First-principles data

With EAM (force field), we obtain for Pd4NiAu [P4/mmm, No. 123] a bulk elastic modulus of 174 GPa.
With r²SCAN, we obtain for HfZr2SiC4 [P3m1, No. 156] (remark: doubtful) an average electronic part of the relative permittivity of 12.45 and a mean long-wavelength refractive index of 3.529.
Calculations on SrPd2SiAs [I4mm, No. 107] (lattice parameters set to SrPd2SiP values) with r²SCAN yield a lowest optical-branch frequency at the BZ center (negative for an imaginary mode) of 89.03 cm^-1.
With GGA-PBEsol, we obtain for SrHfPt [P4/nmm] a calculated bandgap energy of 0.00 eV.
Calculations on MgHfPd2 [Fm-3m] with GGA-PBEsol yield a calculated bandgap energy of 0.00 eV.
Calculations on BaAs2Te4 [R-3m, No. 166] with HSE06 yield a calculated smallest direct gap of 0.670 eV.
Calculations on ScGa2 [Cmcm] with PET-OMAD-S (machine-learned potential) yield a mean atomic volume of 17.8 Å³ per atom. When ScGa2 (Imma) is measured, the volume is 18.06 Å³/atom (diffraction).
With r²SCAN, we obtain for MgCd3S2Se2 [R3m] (-1% biaxial strain in the (0001) plane) a lowest optical-branch frequency at the BZ center (negative for an imaginary mode) of 53.50 cm^-1.
Calculations on Ti3C [R-3c, No. 167] (lattice parameters set to Ti3O values) with r²SCAN (remark: without LO-TO splitting) yield an ω_max(Γ) of 661 cm^-1.
With SevenNet-0 (machine-learned potential), we obtain for GeO2 [Pna21, No. 33] (+0.5% uniaxial strain parallel to [100]) a mean atomic volume of 16.3 Å³ per atom. In experiments on unstrained GeO2 (P42/mnm), the volume is 9.22 Å³/atom (diffraction).
Calculations on Sc4HfCu [P4/mmm, No. 123] (lattice parameters set to Sc4HfAg values) with GGA-PBEsol yield a density of states N(E) averaged over approximately EF ± 0.2 eV of 1.309 states/eV per atom, a polarization-averaged intraband plasma energy of 2.784 eV, a bare in-plane plasma frequency ωp,ab of 3.108 eV, a c-axis unscreened plasma energy of 1.983 eV, a directionally averaged resistivity–mean free path product of 14.09 10⁻¹⁶ Ω m² and a product of resistivity and electron mean free path in the ab plane of 12.33 10⁻¹⁶ Ω m².
With HISS, we obtain for PdAg7 [Fm-3m, No. 225] (remark: without LO-TO splitting) an ω_max(Γ) of 169 cm^-1.
Calculations on Y2ZrP3 [I4/mmm, No. 139] with GGA-PBEsol yield a density of states N(E) averaged over approximately EF ± 0.2 eV of 0.260 states/eV per atom, a G_VRH of 72.25 GPa, a modulus of elasticity (Hill average) of 177.3 GPa, an elastic tensor component C11 of 197.2 GPa, an elastic tensor component C12 of 97.36 GPa and an elastic tensor component C13 of 27.82 GPa.
With vdW-DF-cx, we obtain for Pt2Mo-type VNi2 a mean atomic volume of 11.1 Å³ per atom. Measurements on VNi2 (Immm) find a volume of 11.57 Å³/atom (diffraction).
Calculations on MgAg2Zn [P4/mmm] with HISS+SOC yield a density of states N(E) averaged over approximately EF ± 0.2 eV of 0.214 states/eV per atom.
With r2SCAN+D4, we obtain for Sr2BiSbO6 [C2/m] a low-frequency dielectric constant of 27.0.